First-principles data

Compound  Space group  Case  lab value  Method  Remark  Calculated minimum direct band gap [eV]
Al2GaN3  #119  -3% (001) biaxial strain  Al2GaN3 (alloy, P63mc): band gap 4.87 eV (film, optical transmittance and reflectance)  GW (G₀W₀@PBEsol)  -  4.871
NiS6F2  C2/m  -  -  rVV10  -  0.938
AsAt3  #148  -  -  HSE06+D3  -  2.407
GeMnRhTi  #216  -  -  DFT (LDA)  doubtful: the gap is so narrow that the bands may be crossed or inverted  0.137
Ca3SeTe2  #164  -  -  MS0  -  3.080
CsSrH2F  P4/mmm  at 1.5 GPa  -  DFT (r2SCAN)  -  3.088
TiSi4C5  Imm2  -  -  AK13  -  1.938
AlB2N3  #8  external pressure of 8 GPa  -  hybrid DFT (HSE06)  -  4.585
Au2Se3Si  #36  -  -  DD-r2SCANH  -  2.696
SZn  #156  +2% equibiaxial strain in (11-20), other strain components zero  unstrained SZn (cubic, F-43m): band gap 3.8 eV (single crystal)  hybrid DFT (HSE06)  -  3.175
thortveitite (O7Sc2Si2)  -  +1% [001] uniaxial strain  -  hybrid DFT (HSE06)  -  6.561
cubic AsB  -  -  smallest direct gap 4.12 eV (zinc blende, 300 K, spectroscopic ellipsometry)  HISS  -  4.581
BaBiFMg  #129  -  band gap 0.9 eV (LaOAgS-type (1111) tetragonal, powder, diffuse reflectance)  TASK  -  2.028
CsLiSe2Zn  #119  -  -  hybrid DFT (HSE06)  -  2.990
Ca2AuSb  Fm-3m  -  -  hybrid DFT (HSE06)  -  0.321
H2S3SeY2  #6  -0.75% [010] uniaxial strain  -  r2SCAN+D3(BJ)  -  2.628
RbNbO3  R3m  -  -  DFT (LDA)  -  2.550
BaSrSeSO8  P3m1  +1% biaxial strain in the (10-10) plane  -  hybrid DFT (HSE06)  -  6.166
SiCl4  I-43m  -  -  rev-vdW-DF2  -  5.617
BN  F-43m  +1% biaxial strain in the (111) plane  BN (hexagonal (h-BN), P63/mmc): smallest direct gap 6.4 eV (film, 300 K, photocurrent spectroscopy)  DD-RSH-CAM  -  11.58
alpha-SeSn  #62  shear strain of +6.75% between the [010] and [100] directions  unstrained SeSn (orthorhombic (GeS-type, Pnma)): smallest direct gap 1.07 eV (single crystal, 20 K, photoreflectance)  TASK  -  1.759
As2Fr4Zn  #166  same cell size and shape as Fr4ZnP2  -  DFT-PBEsol  -  0.776
HgSSe4Zn4  #160  +0.5% (10-10) biaxial strain  -  WC  -  0.230
LiYS2  I41/amd  -0.8% biaxial strain in the (001) plane  -  hybrid DFT (HSE06)  -  2.955